DFT results

formula & system & method & remark & top zone-centre optical mode [cm^-1] & experiment \\
\hline
wurtzite InP & +1.5% strain applied along the [1-100] axis & Vashishta (force field) & without LO-TO splitting & 354 & unstrained InP (zinc blende (B3), F-43m): highest zone-centre phonon 306.9 cm⁻¹ (confocal micro-Raman) \\